Calculations on Ag₂Al₃ (P3̄m1) with EAM (force field) yield a mean atomic volume of 19 Å³/atom.
With HSE06@PBE, we obtain for a 2D form of indium monotelluride (in the unit cell of InSe) a computed lowest direct bandgap of 2.433 eV.
With GGA-PBEsol, we obtain for BaHfO₆SnSr (P4₂/mmc) (remark: doubtful) a harmonic average of the effective mass of holes over crystal directions of 1.099 m0.
Calculations on ZrWSiN (R3m) (at 20 GPa) with DFT-LDA yield a density of electronic states g(E) within roughly 0.2 eV on either side of the Fermi level of 0.561 states/eV per atom and a ⟨vF⟩ of 3.959 10⁵ m/s.
With HSEsol, we obtain for TiSi2C3 (I-4m2) a computed lowest direct bandgap of 1.639 eV.
With vdW-DF2, we obtain for ordered W₀.₅Mo₀.₅O₃ (Amm2) (remark: doubtful) a harmonic average of the effective mass of holes over crystal directions of 1.773 m0.
With GGA-PBEsol, we obtain for Ba₂O₆TiZr (P4/mmm) (-1.5% (001) biaxial strain) a ΔE vs. the undeformed cell of 7.509 meV atom⁻¹ and a direction-averaged in-plane stress σip (positive for tension) of -5.767 GPa.
Calculations on Co₃Fe₄Ni (Im3̄m) (ε_[001] = -4.5%, uniaxial) with GGA-PBE yield a density of electronic states g(E) within roughly 0.2 eV on either side of the Fermi level of 1.013 states/eV per atom, a spin polarization near the Fermi level of -70.94 %, a largest single-site spin moment (m_max) of 2.752 μB, a ΔE vs. the undeformed cell of 5.442 meV atom⁻¹ and a uniaxial stress (tension positive) of -4.051 GPa.
Calculations on CrMoN₂ (Pmm2) (-0.5% (001) biaxial strain) with vdW-DF-cx yield a density of electronic states g(E) within roughly 0.2 eV on either side of the Fermi level of 0.613 states/eV per atom, a ⟨vF⟩ of 3.580 10⁵ m/s, a ΔE vs. the undeformed cell of 1.209 meV atom⁻¹ and a direction-averaged in-plane stress σip (positive for tension) of -4.358 GPa.
Calculations on B₄MoTa (P6̄m2) with GGA-PBE yield a ΔEf of -0.5 eV/atom.
With PET-OMAD-S (machine-learned potential), we obtain for AlInN2 (P2/m) (P2/m order with 67% unlike pairs) a ΔEf of -0.4 eV/atom.
Calculations on Ge3Si3N8 (R-3m) (+1.5% biaxial strain in the (0001) plane) with GGA-PBE yield a mean atomic volume of 10 Å³/atom.
Calculations on Ir₂NiPtSi₄ (Pm) with PET-OMat-S (machine-learned potential) yield a mean atomic volume of 14 Å³/atom.
With DFT-LDA, we obtain for S₂SeSn₄Te (Pm) (under biaxial strain of +2.4% in the (001) plane, other dimensions fixed) a harmonic average of the effective mass of holes over crystal directions of 1.492 m0.
Calculations on Ga6SbBi5 (Cm) (-4.5% uniaxial strain along [010]) with r²SCAN yield a density of electronic states g(E) within roughly 0.4 eV on either side of the Fermi level of 0.067 states/eV per atom.
With WC, we obtain for MnPtSb (P4̄3m) (remark: doubtful: it includes the strain energy of another functional's geometry) an energy relative to the ordered F4̄3m structure of 218.2 meV atom⁻¹.
With HSE, we obtain for Co₃F₈Li₄O (Cm) a computed energy band gap of 3.8 eV.
Calculations on a sheet of W2SSe3 with GFN1-xTB (tight binding) yield a harmonic average of the effective mass of holes over crystal directions of 0.785 m0.
As measured, Ga0.25Al0.75N (alloy, wurtzite, P63mc) has a band gap of 5.25 eV (film, 300 K, deep-UV photoluminescence). With PBE0@PBE, we obtain for ordered Ga₀.₂₅Al₀.₇₅N (Cc) a computed lowest direct bandgap of 5.181 eV.
With DFT-LDA, we obtain for MoSe₆Te₂W₃ (P3m1) (-0.75% (0001) biaxial strain) a mean atomic volume of 20 Å³/atom.
With GFN1-xTB (tight binding), we obtain for C₅NbSi₄ (P3m1) a min. optical phonon freq. at Γ (imag. as negative) of 78.71 cm^-1.
With MS2, we obtain for Cu₂NiO₃ (P4₂/mmc) (ε_[110] = +1.2%, uniaxial) a computed energy band gap of 0.0 eV.
With PET-MAD-S 1.6 (machine-learned potential), we obtain for Hf₃N₈Si₃ (R3̄m) a min. optical phonon freq. at Γ (imag. as negative) of -80.21 cm^-1.
Calculations on Nb2W2As3P5 (Cm) with PET-OMat-S (machine-learned potential) yield a Hill shear modulus of 94.71 GPa, a Hill-averaged Young's modulus of 231.5 GPa, a Hill-averaged Poisson ratio of 0.222, a longitudinal wave velocity of the polycrystalline aggregate of 5.823 km/s, a vt (polycrystal) of 3.480 km/s and a Debye temperature derived from elastic moduli of 450.3 K.